First-principles data

At the BEEF-vdW level, F substituting for C in Hf4GaGeC2 in P-6m2 (1 in 8) shows a density of states within about 0.4 eV of the Fermi energy of 0.355 states/eV per atom.

According to GGA-PBEsol, Zr2InAl in P4/mmm (remark: doubtful: the average over energy may be far from the value at the Fermi level itself, and can even change the other way) has a density of states within about 0.4 eV of the Fermi energy of 0.669 states/eV per atom.

According to GGA-PBEsol, neutral molybdenum on the hafnium site (MoHf) in HfTiMoCu in #99 (32-atom cell) has a density of states within about 0.4 eV of the Fermi energy of 0.902 states/eV per atom.

At the MS1 level, BiAsSe in #62 shows a density of states within about 0.4 eV of the Fermi energy of 0.080 states/eV per atom.

According to r2SCAN meta-GGA, neutral cobalt on the aluminum site (CoAl) (site 3 of 3) in Co$_4$PtAl$_5$ in #123 (40-atom cell) has a density of states within about 0.4 eV of the Fermi energy of 0.362 states/eV per atom, a spin polarization near E$_F$ of 9.19 %, a total spin magnetic moment of the cell of 10.78 μ_B and a largest local spin magnetic moment μ$_{spin}$ of 2.223 μ_B.

At the BEEF-vdW level, Ta$_4$AlSi in #97 shows a density of states within about 0.4 eV of the Fermi energy of 0.610 states/eV per atom.

According to GGA-PBEsol, a tin atom occupying an arsenic lattice site (SnAs) (site 2 of 2) in Sc$_8$As$_3$Se$_4$ in #12 (1 in 6) has a density of states within about 0.4 eV of the Fermi energy of 0.464 states/eV per atom.

According to HISS, a titanium atom occupying a niobium lattice site (TiNb) (site 2 of 2) in TaNb$_2$WP$_4$ in #25 (1 in 8) has a density of states within about 0.4 eV of the Fermi energy of 0.260 states/eV per atom.

At the HSE12s level, Pt substituting for Ag in Sc2IrAg in P4/mmm (1 in 8) shows a density of states within about 0.4 eV of the Fermi energy of 0.438 states/eV per atom.

According to GGA-PBEsol, an yttrium atom occupying a lanthanum lattice site (YLa) in LaRuPdSi$_2$ in #119 (1 in 9) has a density of states within about 0.4 eV of the Fermi energy of 0.532 states/eV per atom.

According to GGA-PBEsol, La$_2$Ni$_4$GaSi$_3$ in #115 has a density of states within about 0.4 eV of the Fermi energy of 0.703 states/eV per atom.

According to optPBE-vdW, Co$_2$FeSi in #225 has a density of states within about 0.4 eV of the Fermi energy of 1.155 states/eV per atom, a spin polarization near E$_F$ of -67.37 % and a largest local spin magnetic moment μ$_{spin}$ of 2.746 μ_B. Experiment gives Co2FeSi (Fm-3m) an ordered moment of 2.6 μB (L2_1 full Heusler, for Fe, 300 K, XMCD at L2).

At the mBEEF level, HfFe$_6$Sn$_6$ in #191 (remark: not the ground state) shows a density of states within about 0.4 eV of the Fermi energy of 0.476 states/eV per atom, a spin polarization near E$_F$ of -24.54 % and a largest local spin magnetic moment μ$_{spin}$ of 2.540 μ_B.

At the r2SCAN+rVV10 level, a tantalum atom occupying a vanadium lattice site (Ta$_{\mathrm{V}}$) in WTiV$_2$O$_8$ in #65 (1 in 4) shows a density of states within about 0.4 eV of the Fermi energy of 0.272 states/eV per atom, a spin polarization near E$_F$ of 72.21 %, a total spin magnetic moment of the cell of 6.006 μ_B and a largest local spin magnetic moment μ$_{spin}$ of 1.766 μ_B.

At the DFT-LDA level, an arsenic atom occupying a tin lattice site (AsSn) in CaCuSn in #62 (1 in 8) shows a density of states within about 0.4 eV of the Fermi energy of 0.411 states/eV per atom.

According to r2SCAN+SOC, a copper atom occupying a hafnium lattice site (CuHf) in rocksalt hafnium nitride in #225 (1 in 27) (remark: doubtful) has a density of states within about 0.4 eV of the Fermi energy of 0.251 states/eV per atom.

According to HSE06 hybrid DFT, a hafnium atom occupying a tantalum lattice site (HfTa) in Ta$_2$Mn$_3$Ge in #166 (1 in 8) has a density of states within about 0.4 eV of the Fermi energy of 0.623 states/eV per atom, a spin polarization near E$_F$ of 14.98 %, a total spin magnetic moment of the cell of 42.34 μ_B and a largest local spin magnetic moment μ$_{spin}$ of 3.976 μ_B.

At the EV93 level, pyrochlore europium hafnate shows a density of states within about 0.4 eV of the Fermi energy of 0.587 states/eV per atom, a spin polarization near E$_F$ of 99.01 % and a largest local spin magnetic moment μ$_{spin}$ of 6.052 μ_B.

According to v2-sregTM, CaAg$_4$P$_2$ in #136 has a density of states within about 0.4 eV of the Fermi energy of 0.151 states/eV per atom.

According to mBEEF, a neutral Al vacancy (12-fold site) in In6Al7 in R-3m (26-atom cell) has a density of states within about 0.4 eV of the Fermi energy of 0.396 states/eV per atom.

At the r2SCAN+SOC level, Ta4V3Rh in P4/mmm shows a density of states within about 0.4 eV of the Fermi energy of 1.073 states/eV per atom.

At the BEEF-vdW level, Au$_2$AgCuIn$_2$ in #115 shows a density of states within about 0.4 eV of the Fermi energy of 0.370 states/eV per atom.

At the r2SCAN meta-GGA level, Nb$_2$VAu in #123 shows a density of states within about 0.4 eV of the Fermi energy of 0.910 states/eV per atom.

According to r2SCAN meta-GGA, a chlorine atom occupying an iodine lattice site (ClI) (3-fold site) in Rb$_2$NbBr$_2$I$_4$ in #12 (1 in 16) has a density of states within about 0.4 eV of the Fermi energy of 0.751 states/eV per atom.

According to MS-PBEl, a gold atom occupying a silver lattice site (AuAg) (site 2 of 3) in Pd$_3$Ag$_5$ in #65 (1 in 20) has a density of states within about 0.4 eV of the Fermi energy of 0.451 states/eV per atom.

According to r2SCAN+SOC, the neutral yttrium self-interstitial (Y$_{\mathrm{i}}$) in Ca$_4$Y$_3$ScTe$_8$ in #166 (32-atom cell) has a density of states within about 0.4 eV of the Fermi energy of 0.537 states/eV per atom.

According to vdW-DF2, Zr substituting for Ti in HfTiIr4Zn2 in P4/mmm (1 in 4) (remark: doubtful: the average over energy may be far from the value at the Fermi level itself, and can even change the other way) has a density of states within about 0.4 eV of the Fermi energy of 0.218 states/eV per atom.

According to HISS, a neutral niobium vacancy (VNb) in Nb$_2$CuSn in #123 (32-atom cell) has a density of states within about 0.4 eV of the Fermi energy of 0.335 states/eV per atom.

According to GGA-PBEsol, Zr$_4$NiSn in #124 has a density of states within about 0.4 eV of the Fermi energy of 1.180 states/eV per atom.

At the r2SCAN+D3(BJ)-ATM level, neutral niobium on the copper site (NbCu) in Nb$_2$MoCu in #123 (32-atom cell) shows a density of states within about 0.4 eV of the Fermi energy of 0.734 states/eV per atom.

At the r2SCAN+SOC level, Ca$_2$Ir$_3$Si in #166 shows a density of states within about 0.4 eV of the Fermi energy of 0.646 states/eV per atom.

According to TM, an oxygen atom occupying a nitrogen lattice site (ON) (site 3 of 4) in Hf$_5$Zr$_2$C$_3$N$_4$ in #8 (1 in 12) has a density of states within about 0.4 eV of the Fermi energy of 0.247 states/eV per atom.